Simulation summary

At the GGA-PBE level, Pb2B2O5 (P-1) shows an electron effective mass of 0.68 electron masses.
At the GGA-PBE level, orthorhombic HfSnO4 (Cmmm, No. 65) (-0.5% biaxial strain in the (001) plane) shows an energy relative to the unstrained cell of 0.762 meV/atom and a mean in-plane stress, positive in tension of -1.671 GPa.
At the r²SCAN level, Rh3PtNi2Al6 (P4mm) (-2.25% biaxial strain in the (001) plane) shows a lattice constant a of 2.887 Å, a lattice constant c of 18.47 Å, a density of 8.451 g/cm³, a mean distance to the nearest neighbour of 2.535 Å, a shortest distance from Pt to its first shell of neighbours of 2.670 Å and a longest distance from Pt to its first shell of neighbours of 3.275 Å.
At the r²SCAN level, cubic CaMgGe (F-43m, No. 216) shows a volume of 25.8 Å³ per atom.
At the HSE06@PBE level, 8H-SiC (P63mc) shows a calculated band gap of 2.72 eV. In the lab, it shows a band gap of 2.8 eV (8-layer polytype, optical).
At the GGA-PBEsol level, rhombohedral NiAu (R-3m, No. 166) shows a magnetic moment of 0.16 μB per atom.
According to MS2, ilmenite CdSnO3 (remark: doubtful) has a hole mass (harmonic mean over directions) of 2.572 m_e.
According to GGA-PBE, Mn2FeNi3 (Cmmm) (remark: doubtful: it includes the strain energy of another functional's geometry) has a formation energy of 0.10 eV per atom.
According to GGA-PBEsol, orthorhombic InGa3Sb4 (Pmm2, No. 25) (+5.4% shear strain between [001] and [100]) has an energy relative to the unstrained cell of 9.191 meV/atom and a shear stress of 1.861 GPa.
At the GGA-PBEsol level, CuAl2 (P-3m1) shows a lowest optical phonon at the zone centre (negative if imaginary) of 159.7 cm⁻¹.
According to MACE-MPA-0 (machine-learned potential), SrZrNi2Sb2 (R3m) has a lowest optical phonon at the zone centre (negative if imaginary) of 75.95 cm⁻¹.
At the HSE06@PBE level, monoclinic LaPb2TaO6 (C2/m, No. 12) (+3% biaxial strain in the (001) plane) shows a calculated band gap of 2.77 eV.
At the r²SCAN+rVV10 level, monoclinic Ge2OF2 (C2/m, No. 12) (-1.5% biaxial strain in the (001) plane) shows a volume of 15.1 Å³ per atom.
According to r²SCAN, β-Mg2P2O7 has a hole mass (harmonic mean over directions) of 2.206 m_e.
At the SCAN level, Sn4Ge3C (P-43m) shows a formation energy of 0.39 eV per atom.
At the GGA-PBE level, hexagonal MnAgP (P-62m, No. 189) (remark: not the ground state) shows a magnetic moment of 1.41 μB per atom.